Computed values

Calculations on orthorhombic SnSrO3 (No. 62) with DFT-PBEsol yield a direction-averaged hole mass mh (harmonic mean) of 1.905 m_0.

With DFT-PBE, we obtain for Ir2Pd2GeSi (P3m1) (+0.5% biaxial strain in the (10-10) plane) a c lattice constant of 6.232 Å, a D_calc of 12.67 g/cm3, an average distance from each atom to its closest neighbor of 2.478 Å, a min. Ge–1NN distance of 2.461 Å, a longest Ge–neighbour distance in the first coordination sphere of 2.569 Å and a strain perpendicular to the (10-10) plane of -0.619 %.

With LAK, we obtain for monoclinic Al4Ga4NP7 (No. 8) a calculated energy band gap of 0.86 eV.

With DFT-PBE, we obtain for hexagonal NbN (No. 189) a formation enthalpy of -1.18 eV/atom. When NbN (phase not stated) is measured, the formation enthalpy is -236.4 kJ/mol (298.15 K).

Calculations on NbCu (P-6m2) with MACE-MPA-0 (machine-learned potential) yield a softest optical mode frequency at q = 0 (negative if unstable) of 75.71 cm-1.

Calculations on trigonal GaIn5N6 (No. 157) with PET-OMAD-S (machine-learned potential) yield a formation enthalpy of -0.10 eV/atom.

Calculations on Pb2NiN2 (I4/mmm) with DFT (LDA) (remark: doubtful: it includes the strain energy of another functional's geometry) yield a formation enthalpy of 0.50 eV/atom.

With PBE+D3(BJ), we obtain for trigonal VAsCl (No. 156) (+3% biaxial strain in the (0001) plane) a net magnetic moment μ of 0.07 Bohr magnetons per atom.

Calculations on rhombohedral AlYO3 (No. 167) with DFT-r2SCAN yield a calculated energy band gap of 5.67 eV.

Calculations on tetragonal ReWS6 (No. 83) with MACE-MPA-0 (machine-learned potential) yield an elastic modulus C44 of 7.92 GPa and a ν (Hill average) of 0.371.

Calculations on trigonal Nb6CN2 (No. 162) (P-31m order with 67% unlike pairs) with MACE-MPA-0 (machine-learned potential) yield a configurational energy (P312 ordering taken as zero) of 14.10 meV atom⁻¹.

Calculations on monoclinic Al8As7Sb (No. 6) (-1% biaxial strain in the (001) plane) with GFN1-xTB (tight binding) yield a V/N of 21.9 Å^3/atom.

Calculations on monoclinic TiZrSiGe (No. 6) with DFT (LDA) yield a formation enthalpy of -0.84 eV/atom.

With RPBE, we obtain for cubic ZrBaO3 a V/N of 15.5 Å^3/atom. Experiment gives ZrBaO3 (Pm-3m) a volume of 14.73 Å³/atom (diffraction).

With DFT-r2SCAN, we obtain for AuTlSe2 (I-4m2) (on the lattice of AgTlSe2) a calculated energy band gap of 0.00 eV.

Calculations on tetragonal KCsF2 (No. 123) with DFT-PBEsol (remark: without LO-TO splitting) yield a highest-frequency Γ mode without LO–TO splitting of 205 cm-1.

With PET-OMAD-S (machine-learned potential), we obtain for Zn3GaN (Pm-3m) (remark: without LO-TO splitting) a highest-frequency Γ mode without LO–TO splitting of 397 cm-1.

Calculations on monoclinic Ta2O5 (No. 12) (+1.6% uniaxial strain along [010]) with DFT-PBEsol yield a longest O–neighbour distance in the first coordination sphere of 2.074 Å and a mean ε_trans of -1.695 %.

Calculations on trigonal Zr2HfN3 (No. 164) with WC yield a density of states within about 0.4 eV of the Fermi energy of 0.321 states/eV per atom.

With DFT-PBEsol, we obtain for monoclinic PtPd2Co (No. 10) a D_calc of 14.03 g/cm3, an average distance from each atom to its closest neighbor of 2.688 Å, a unit-cell parameter a of 4.647 Å, a b-axis lattice constant of 2.702 Å, a c lattice constant of 4.663 Å and a lattice angle β of the conventional cell of 109.3 degrees.

With AM05, we obtain for CsRbPtI6 (F-43m) (-2.4% biaxial strain in the (111) plane, other dimensions held) (remark: doubtful: the gap is so narrow that the bands may be inverted) a direction-averaged hole mass mh (harmonic mean) of 0.797 m_0.

With SCAN, we obtain for rhombohedral TiMg2GeO6 (No. 146) (+1.6% uniaxial strain along [0001]) a calculated min. direct gap of 3.733 eV.

Calculations on 2H-WTe2 with PET-OMAD-S (machine-learned potential) (remark: doubtful: it includes the strain energy of another functional's geometry) yield a formation enthalpy of -0.05 eV/atom. As measured, WTe2 (Pmn21) has a formation enthalpy of -0.131 eV/atom (single crystal, 298.15 K, fluorine combustion calorimetry).

Calculations on tetragonal AgS4Br (No. 88) with PET-OMat-S (machine-learned potential) (remark: doubtful: it relaxed to a cell whose proportions differ from the given one's by over 8%; without LO-TO splitting) yield a highest-frequency Γ mode without LO–TO splitting of 617 cm-1.